W2ReO9 [P-3m1], +1.6% biaxial strain in the (0001) plane by PBEsol -> density of states within about 0.4 eV of the Fermi level 0.142 states/eV per atom, energy relative to the unstrained cell 6.129 meV/atom, mean in-plane stress, positive in tension 4.690 GPa
Mo1 S8 Sn1 Zr2 [P3m1] by optB88-vdW -> density of states within about 0.4 eV of the Fermi level 0.273 states/eV per atom
V3CB2 [Amm2] by PBEsol -> density of states within about 0.4 eV of the Fermi level 0.582 states/eV per atom
Hf1 N7 Ti6 [I4/mmm], (001) biaxial strain, ε = -2% by r2SCAN -> density of states within about 0.4 eV of the Fermi level 0.393 states/eV per atom, energy relative to the unstrained cell 18.16 meV/atom, mean in-plane stress, positive in tension -15.46 GPa
C4 Ta5 Ti3 [P3m1], -1.5% uniaxial deformation along [0001], cell otherwise fixed by PW91 (remark: doubtful: the average over energy may be far from the value at the Fermi level itself, and can even change the other way) -> density of states within about 0.4 eV of the Fermi level 0.609 states/eV per atom
Ag1 Ge2 Mg1 Ni2 [Pmn2_1], [100], [010] shear strain component = +3.38% by PBE -> density of states within about 0.4 eV of the Fermi level 0.406 states/eV per atom, energy relative to the unstrained cell 0.775 meV/atom, shear stress 0.418 GPa
Fe2 Ge1 Mn1 [R-3m], (0001) biaxial strain, ε = +3% by PBE (remark: doubtful) -> density of states within about 0.4 eV of the Fermi level 0.836 states/eV per atom, largest spin moment on one atom 2.588 μB, energy relative to the unstrained cell 27.46 meV/atom, mean in-plane stress, positive in tension 11.93 GPa
Au5CuSn6 [P-3m1], +1.6% biaxial strain in the (0001) plane by r2SCAN -> density of states within about 0.4 eV of the Fermi level 0.327 states/eV per atom, energy relative to the unstrained cell 5.643 meV/atom, mean in-plane stress, positive in tension 2.452 GPa
Pt2NiCu9 [P4/mmm], -2% biaxial strain in the (110) plane by PW91 (remark: doubtful) -> density of states within about 0.4 eV of the Fermi level 0.448 states/eV per atom
Al4 Au1 Ni1 [Cccm] by PBE (remark: doubtful: the average over energy may be far from the value at the Fermi level itself, and can even change the other way) -> density of states within about 0.4 eV of the Fermi level 0.390 states/eV per atom
Mo1 N2 Ti1 [P-6m2], ordered, space group P-6m2, 12% unlike pairs by LDA -> density of states within about 0.4 eV of the Fermi level 0.439 states/eV per atom
Au1 Ga1 S2 [P-6m2] by PBE+D3 -> density of states within about 0.4 eV of the Fermi level 0.440 states/eV per atom
N7 Nb4 Ta3 [C2/m], 1.5 GPa by LDA -> density of states within about 0.4 eV of the Fermi level 0.379 states/eV per atom
Ni7 Si4 [P-6m2], (0001) biaxial strain, ε = +3% by PBEsol -> density of states within about 0.4 eV of the Fermi level 0.517 states/eV per atom, energy relative to the unstrained cell 28.10 meV/atom, mean in-plane stress, positive in tension 12.98 GPa
LaVO3 (lanthanum vanadium trioxide) [Pnma] by PBEsol -> density of states within about 0.4 eV of the Fermi level 0.491 states/eV per atom, spin polarisation near the Fermi level 95.93 %, largest spin moment on one atom 1.714 μB [experiment: ordered moment = 1.3 μB (distorted perovskite, for V, neutron scattering)]
TaW2MoS8 [Pmm2], +6.75% shear strain between [100] and [001] by GFN1-xTB (tight binding) -> density of states within about 0.4 eV of the Fermi level 0.279 states/eV per atom, energy relative to the unstrained cell 16.24 meV/atom, shear stress 4.560 GPa